[r2SCAN] Rb2Cu(H2P2O7)2·2H2O (P-1, triclinic): magnetic moment per atom = 0.03 μB/atom
[r2SCAN+U] La11V12O36 (P1, triclinic): magnetic moment per atom = 0.00 μB/atom
[r2SCAN+U] Sr2Mn2SnO8 (C2/m, monoclinic): magnetic moment per atom = 0.00 μB/atom
[r2SCAN+U+rVV10] Fr3V2Br9 (P6_3/mmc, hexagonal): magnetic moment per atom = 0.29 μB/atom
[r2SCAN+U] Fe7(AsO4)6 (P-1): magnetic moment per atom = 0.00 μB/atom
[r2SCAN] Ti3PdAu (I4mm, tetragonal): magnetic moment per atom = 0.00 μB/atom
[r2SCAN] YAg6F12 (R-3, rhombohedral): magnetic moment per atom = 0.16 μB/atom
[r2SCAN+U] CuCr4O12 (C2, monoclinic): magnetic moment per atom = 0.06 μB/atom
[r2SCAN+U] SrCrF4 (I4/mcm, tetragonal): magnetic moment per atom = 0.67 μB/atom
[r2SCAN+U] La3WO7 (P2_1/m, monoclinic): magnetic moment per atom = 0.00 μB/atom
[r2SCAN+U] γ-Fe2WO6: magnetic moment per atom = 0.00 μB/atom
[r2SCAN] Eu2Sn2O7 pyrochlore: magnetic moment per atom = 1.09 μB/atom
[r2SCAN+U+rVV10] In2CrF5 (P-1, triclinic): magnetic moment per atom = 0.38 μB/atom
[r2SCAN+U] MnRhTeO6 (P-31c, trigonal): magnetic moment per atom = 0.44 μB/atom
[r2SCAN] Mn2GeSe4 (Pnma, orthorhombic): magnetic moment per atom = 0.00 μB/atom
[r2SCAN] MnFe4SiB2 (I4/mcm, tetragonal): magnetic moment per atom = 1.38 μB/atom [experiment: MnFe4SiB2 (alloy, tetragonal Cr5B3 type, I4/mcm): saturation moment per atom 1.065 μB (5 K, SQUID magnetometry)]
[r2SCAN+U] Sr2Ni(SeO3)3 (P-1, triclinic): magnetic moment per atom = 0.00 μB/atom
[r2SCAN+U] Sc3VO6 (R-3, rhombohedral): magnetic moment per atom = 0.20 μB/atom
[r2SCAN] A-type Gd2O3: magnetic moment per atom = 0.00 μB/atom
[r2SCAN] Al3CrS6 (R3, rhombohedral): magnetic moment per atom = 0.00 μB/atom
[r2SCAN] SrCuSi4O10 (P4/ncc, tetragonal): magnetic moment per atom = 0.06 μB/atom
[r2SCAN+U] double perovskite Ca2MnReO6: magnetic moment per atom = 0.40 μB/atom
[r2SCAN+U] LaV(PO4)2 (C2, monoclinic): magnetic moment per atom = 0.00 μB/atom
[r2SCAN] TlCu(SeO4)(OH) (P21/m): magnetic moment per atom = 0.00 μB/atom
[r2SCAN+U] SnV3O8 (Cm): magnetic moment per atom = 0.25 μB/atom
[r2SCAN+rVV10] SrCeAuTeSe2 (C2/m): magnetic moment per atom = 0.00 μB/atom
[r2SCAN+U] Li2GeVO5 (P4/nmm, tetragonal): magnetic moment per atom = 0.00 μB/atom
[r2SCAN+U] Ba5Y8Mn4O21 (I4/m, tetragonal): magnetic moment per atom = 0.00 μB/atom
[r2SCAN+U] Ga4VO8 (C2/m, monoclinic): magnetic moment per atom = 0.08 μB/atom
[r2SCAN] Ba4LaRu3O12 (C2/m, monoclinic): magnetic moment per atom = 0.00 μB/atom
[r2SCAN] Ti8Se3 (C2/m, monoclinic): magnetic moment per atom = 0.00 μB/atom
[r2SCAN] MgMnN2 (R-3m, rhombohedral): magnetic moment per atom = 0.00 μB/atom